Simulation summary

compound, space group, case, theory, remark, WF [eV], measured
2 ML of pseudomorphic Ir on Ru(0001), -, -, r2SCAN+rVV10, the program warned about an electronic state; the added element's arrangement is assumed, 5.75, -
Cu(100) with W in a quarter of its top layer, -, -, r2SCAN+rVV10, the added element's arrangement is assumed, 4.69, -
orthorhombic IrSi(010) slab, "Pnma, No. 62", axes: 5.6 × 3.3 × 6.3 Å, RPBE//rev-vdW-DF2, not checked against measurements, 4.76, IrSi (Pnma): work function = 5.08 eV (photoemission in UHV)